[r2SCAN+rVV10+SOC] C2HBr5 [Pnma], at 1.5 GPa: calculated E_gap = 3.0 eV
[GW (G0W0@HSE06)] C₂H₄N₄ [P2₁/c, #14]: calculated E_gap = 7.8 eV
[HSE06] Sr2UCu2S5 [C2/m], +2% uniaxial strain along [001]: calculated E_gap = 1.5 eV
[PBEsol] MnCo2Ge [Fm-3m], -0.8% biaxial strain in the (001) plane: calculated E_gap = 0.0 eV [expt.: unstrained MnCo2Ge (L21 Heusler, Fm-3m): band gap = 0 eV (metallic, no gap)]
[LDA] Mn2Pd4InSn [R-3m], no spin: calculated E_gap = 0.0 eV
[B3PW91] alpha-Y₂Si₂O₇, +1% uniaxial strain along [001]: calculated E_gap = 6.9 eV
[HSE06+D3(BJ)] NaHS [Aem2, #39], on the lattice of AgHS: calculated E_gap = 4.6 eV
[HSE06] CaAuF₅ [P1̄, #2]: calculated E_gap = 4.8 eV
[PBEsol] MgNi₂ [Pnma, #62], on the lattice of MgPd2: calculated E_gap = 0.0 eV
[rev-vdW-DF2] ordered In₀.₁₂₅Ga₀.₈₇₅Se₀.₈₇₅S₀.₁₂₅ [P3m1, #156]: calculated E_gap = 0.6 eV
[revM06] ordered Mg₀.₅Cd₀.₅Te₀.₂₅Se₀.₇₅ [Fmm2, #42]: calculated E_gap = 3.7 eV
[r2SCAN] Pt₅NiGe₃ [Amm2, #38], at 12 GPa: calculated E_gap = 0.0 eV
[PBEsol] SrSbAsO₆ [P3̄1m, #162]: calculated E_gap = 2.8 eV
[HSE06] Cd₂MgSSe₂ [P3̄m1, #164]: calculated E_gap = 1.3 eV
[HSE06+D3(BJ)] V5Te2 [I4/mmm], on the lattice of V5Se2: calculated E_gap = 0.0 eV
[PBEsol] Fe₃Co₄Ni₅ [Pmm2, #25]: calculated E_gap = 0.0 eV